Computed values

* tetragonal MoHfN (space group P4/nmm): HSE06 hybrid DFT calculated band-gap energy 0.00 eV
* SrRhZn (space group Pnma), (010) surface, 9.0 Å film: HSE06 hybrid DFT density of states N(E) averaged over approximately EF ± 0.2 eV 0.311 states/eV per atom
* orthorhombic In₃Sr₂ (100) (space group Fdd2), 11.3 Å thick layer: DFT (PBEsol) density of states N(E) averaged over approximately EF ± 0.2 eV 0.696 states/eV per atom
* Sc4Co3Zn (space group P4/mmm): r2SCAN meta-GGA lattice constant a 3.179 angstrom, lattice constant c 12.91 angstrom
* TaSe₂ (tantalum diselenide), freestanding sheet: HISS calculated energy gap between occupied and unoccupied states 0.000 eV
* tetragonal Al₄Co₅Mn (space group P4/mmm), point defect V_Al× (site 1 of 2), 40-atom host supercell, chemical potentials taken from the elemental phases: vdW-DF2 (remark: doubtful: it includes the strain energy of another functional's geometry) E_form 2.62 eV
* chalcopyrite silver aluminium sulfide: evGW@r²SCAN calculated band-gap energy 3.53 eV; vs experiment: band gap 3.19 eV (the energy of the direct band-edge exciton, at 300 K, by thermoreflectance spectroscopy, on a single crystal)
* tetragonal Ag₃SiTe₄ (100) (space group I-42m), 15.4 Å thick layer: HSE06 hybrid DFT work function φ 4.53 eV
* Sc8P3S4 (space group C2/m), Se substituting for P (site 2 of 2), 1 in 6: DFT (PBEsol) energy of substitution -0.15 eV
* WMo2Se6, neutral Se-on-Mo antisite (site 1 of 2) in a sheet, 27-atom cell: HSE06 hybrid DFT conduction band minimum below the vacuum level 4.71 eV
* monoclinic AgP₃O₈ (110) (space group C2/m), 12.3 Å thick layer: HISS ionization energy 8.15 eV
* rhombohedral HfZnO₃ (space group R-3): DFT (PBEsol) (remark: doubtful) orientationally averaged effective hole mass (harmonic average) 1.607 m₀
* rhombohedral Ga₄In₃P₇ (space group R3m): HSE06 hybrid DFT calculated maximum bandgap in the neighbourhood of the Fermi energy 1.616 eV, calculated energy gap between occupied and unoccupied states 1.616 eV
* trigonal Ga₃Fe₂ (space group P-3m1): r2SCAN meta-GGA lattice constant a 4.159 angstrom, lattice constant c 4.933 angstrom, crystallographic density Dx 7.212 g/cm3, average distance from each atom to its closest neighbor 2.419 angstrom, minimum distance between any two atoms 2.410 angstrom
* rhombohedral In₂Au₄Sb (11-20) (space group R-3m), 9.0 Å thick layer: DFT (PBEsol) work function φ 4.27 eV
* stannite-type copper manganese tin selenide, point defect Sb_Sn, sublattice concentration 1/4: PBEsol+DMFT maximum dynamically screened moment of a d shell in the paramagnetic state 4.456 μB, largest instantaneous d-shell moment m_inst 4.502 μB